First-principles data

Formula & Symmetry & System & Functional & Remark & Result & experimental value \\
\hline
cubic antiperovskite Ca₃NSb & - & - & PBE & - & effective mass of electrons 0.15 m0 & - \\
zinc-blende GaP & - & - & vdW-DF2 & doubtful & effective mass of electrons 0.22 m0 & electron mass 0.35 m_e (298 K) \\
zinc-blende ZnS & F-43m & -1% biaxial strain in the (001) plane & Stillinger-Weber (force field) & - & volume per atom 19.6 Å^3/atom & unstrained ZnS (F-43m): volume 20.51 Å³/atom (diffraction) \\
zinc-blende CdTe & F4̄3m & ε_biax = +0.5% in the (001) plane & GW (G0W0@PBE) & - & calculated direct band gap 1.345 eV & unstrained CdTe (F-43m): band gap 1.44 eV \\
IrCuAl₄ & I422 & - & PET-OMAD-S (machine-learned potential) & - & single-crystal elastic constant C44 20.93 GPa; Poisson's ratio (Voigt–Reuss–Hill average) 0.437 & - \\
HfPtSi & F-43m & +1.2% biaxial strain in the (001) plane & PET-OMat-S (machine-learned potential) & - & volume per atom 19.1 Å^3/atom & unstrained HfPtSi (Pnma): volume 15.91 Å³/atom (diffraction) \\
KF & Fm-3m & - & PBEsol & - & Poisson's ratio (Voigt–Reuss–Hill average) 0.272; polycrystalline P-wave velocity 4.750 km/s; polycrystalline transverse sound velocity 2.659 km/s; Debye temperature from elastic constants 333.1 K & Poisson's ratio 0.28, longitudinal speed of sound 4.63 km/s (rock salt, 300 K, Hill average of single-crystal constants, ultrasonic pulse), transverse speed of sound 2.548 km/s (NaCl structure, polycrystal, derived from elastic constants and density, VRH average), Debye temperature 336 K (from elastic constants at 4.2 K) \\
gamma TiAl & - & - & LDA & - & mean density of states in a window of roughly ±0.2 eV centred on EF 0.871 states/eV per atom; average vF 3.789 10⁵ m/s & - \\
AlBN2 & P-4m2 & - & PBEsol & - & calculated direct band gap 2.938 eV & - \\
AlCu & P4/nmm & - & PBE & - & heat of formation -0.15 eV per atom & AlCu (η2, C2/m): formation enthalpy -39.9 kJ/mol \\
InAlO₃ & R3m & ε_biax = -1.5% in the (0001) plane, all other strains zero & PBEsol & - & E(ε) − E(0) 7.950 meV per atom; ⟨σ∥⟩ (tension positive) -7.468 GPa & - \\
Nb₂HfCN₂ & I4/mmm & - & MACE-MPA-0 (machine-learned potential) & - & volume per atom 11.4 Å^3/atom & - \\